Calculated properties

Q: What does r²SCAN+rVV10 give for LaAuSeS in #57?
A: The volume is 23.2 Å³ per atom.

Task: estimate the r²SCAN+rVV10 result for LuZnScTe4 in #74.
Answer: volume 30.6 Å³ per atom

Q: What does r2SCAN give for FePO4 in #21?
A: The volume is 24.6 Å³ per atom.
When FePO4 (P3121) is measured, the volume is 13.66 Å³/atom (293 K, diffraction).

Q: What does r²SCAN+U give for FeTiO(PO4) in #12?
A: The volume is 11.7 Å³ per atom.

Task: estimate the r²SCAN+U result for MnCl2 in P-1.
Answer: volume 22.9 Å³ per atom

Q: What does r2SCAN give for La5AsTe3 in #193?
A: The volume is 30.5 Å³ per atom.

Q: What does r²SCAN+rVV10 give for Na2S3 in Cmcm?
A: The volume is 26.0 Å³ per atom.

Task: estimate the r2SCAN result for TiMo in Cmmm.
Answer: volume 15.9 Å³ per atom